RbTa2AsS2 (R-3m), spin-restricted / r²SCAN+rVV10 / formation energy -0.9 eV per atom
CaNi4Zn2 (P42/mnm) / r²SCAN / formation energy -0.2 eV per atom
zirconium monochloride (ZrCl) (P-3m1) / optB86b-vdW / formation energy -1.4 eV per atom; vs expt.: ZrCl (R-3m): formation enthalpy = -63 kcal/mol (single crystal, 298.15 K)
gamma titanium aluminide / r²SCAN / formation energy -0.4 eV per atom; vs expt.: formation enthalpy = -72.7 kJ/mol
Ca2La7In3N3 (Cmmm) / GGA-PBE / formation energy -0.8 eV per atom
zinc-blende gallium arsenide / r²SCAN+rVV10 / formation energy -0.4 eV per atom; vs expt.: formation enthalpy = -17 kcal/mol (298 K)
Cs5PtTe (R3m) / rev-vdW-DF2 / formation energy -0.4 eV per atom
Sc2Pt2Hg (Pmmn) / r²SCAN+rVV10 / formation energy -1.0 eV per atom
NiZnSb2 (P-3m1) / r²SCAN / formation energy -0.1 eV per atom
La2Al4H (P-4m2) / r²SCAN / formation energy -0.5 eV per atom
Ca2La2SnO7 (P21) / r²SCAN / formation energy -3.1 eV per atom
Er2Co2Pb (Cmmm) / r²SCAN / formation energy -0.4 eV per atom
Zr3Ni3CuSn3 (P3m1) / r²SCAN / formation energy -0.6 eV per atom
TcPt3B (P3m1) / r²SCAN / formation energy -0.1 eV per atom
BaCu2SeS (Pnma) / r²SCAN+rVV10 / formation energy -1.1 eV per atom
PtIn (Pnma) / r²SCAN / formation energy -0.6 eV per atom